Simulation summary

1. PbGe4Se2Te3 (I4mm): hybrid DFT (HSE06) calculated band gap 0.30 eV
2. Ga5Al2NAs6 (Cm): SCAN calculated band gap 0.00 eV
3. TiNF (F4̄3m): GW (G0W0@PBE) calculated band gap 2.64 eV
4. ordered Mg₀.₂₅Zn₀.₇₅O (P3m1), +1.2% isotropic strain within the (0001) plane: PBE0+D3(BJ) calculated band gap 3.53 eV [experiment: Mg0.25Zn0.75O (alloy, P63mc): band gap 3.83 eV (film, optical absorption)]
5. Sn2HfSiO8 (C2), on the lattice of Sn2GeSiO8: HSE06@PBE calculated band gap 4.73 eV
6. Zn2PI (R3m), at 1 GPa: HSE06@PBE calculated band gap 1.87 eV
7. B₆N₅P (Cm), +1% isotropic strain within the (010) plane: HSE06@PBE calculated band gap 2.22 eV
8. Al2Te3 (R3), +4.5% shear strain between [1-100] and [0001]: HSE06@PBE calculated band gap 1.30 eV [experiment: unstrained Al2Te3 (phase not stated): band gap 2.5 eV]